Computed values

Task: estimate the AM05 result for Mn6Ge2P [#189] (FM state) (remark: doubtful: it includes the strain energy of another functional's geometry).
Answer: formation energy -0.30 eV/atom

Q: What does r2SCAN give for MgGeAs2 [I-42d]?
A: The formation energy is -0.37 eV/atom.

Q: What does PBEsol give for Sr2AuPd3Ga4 [#115]?
A: The formation energy is -0.69 eV/atom.

Task: estimate the r2SCAN result for Ru3Pd3Al5In [#35].
Answer: formation energy -0.78 eV/atom

Q: What does r2SCAN give for MnCo4Fe4 [#139] (remark: doubtful: it relaxed to a cell whose proportions differ from the given one's by over 8%)?
A: The formation energy is 0.00 eV/atom.

Q: What does HSE06 give for CrAl2S4 [#2] (remark: doubtful: it includes the strain energy of another functional's geometry)?
A: The formation energy is -1.13 eV/atom.

Task: estimate the r2SCAN result for ordered Hf0.75Zr0.25O2 [#65].
Answer: formation energy -3.71 eV/atom

Q: What does PET-OMat-S (machine-learned potential) give for Ta4Cr2C3 [#156]?
A: The formation energy is -0.39 eV/atom.

Q: What does PBEsol give for tetragonal perovskite sodium tantalum oxide?
A: The formation energy is -2.72 eV/atom.
When NaTaO3 (orthorhombic perovskite, Pnma) is measured, the formation enthalpy is -1378 kJ/mol (powder, 298 K, oxide melt solution calorimetry with thermochemical cycle).

Task: estimate the PET-OMat-S (machine-learned potential) result for TaNb2CN2 [P3m1].
Answer: formation energy -0.89 eV/atom

Q: What does PBEsol give for UPdIn [#189]?
A: The formation energy is -0.13 eV/atom.

Q: What does MS-PBEl give for Ca3Ga4Al2 [#12]?
A: The formation energy is -0.42 eV/atom.

Q: What does OFR2 give for MgGeSbAs [P1] (remark: doubtful: it includes the strain energy of another functional's geometry)?
A: The formation energy is -0.11 eV/atom.

Task: estimate the PBEsol result for CdPd5Zn2 [#131].
Answer: formation energy -0.40 eV/atom

Q: What does optPBE-vdW give for Sn4S2Se5Te [#156]?
A: The formation energy is -0.33 eV/atom.

Task: estimate the rSCAN result for In2Sb7 [#162] (remark: doubtful: it includes the strain energy of another functional's geometry).
Answer: formation energy 0.26 eV/atom

Q: What does HSE06 give for AgScSe2 [P3m1]?
A: The formation energy is -1.30 eV/atom.

Task: estimate the MACE-MPA-0 (machine-learned potential) result for Ru4NiAl3 [#123].
Answer: formation energy -0.42 eV/atom

Q: What does vdW-DF2 give for TiTa4Re5 [P4/mmm] (remark: doubtful: it includes the strain energy of another functional's geometry)?
A: The formation energy is -0.39 eV/atom.

Q: What does PBEsol+D3 give for Ba3SrZn3Cl14 [#157] (remark: doubtful: it includes the strain energy of another functional's geometry)?
A: The formation energy is -2.31 eV/atom.

Task: estimate the WC result for RbCuGe2 [P42/mmc] (remark: doubtful: it includes the strain energy of another functional's geometry).
Answer: formation energy 0.55 eV/atom

Task: estimate the RPA@r2SCAN result for Sc2TiIn [P4/mmm].
Answer: formation energy -0.21 eV/atom

Q: What does LDA give for Mn3Pd7 [C2/m] (spins ferromagnetic) (remark: doubtful: it includes the strain energy of another functional's geometry)?
A: The formation energy is -0.08 eV/atom.

Task: estimate the PBEsol result for Na2Cu3O4 [#71].
Answer: formation energy -0.87 eV/atom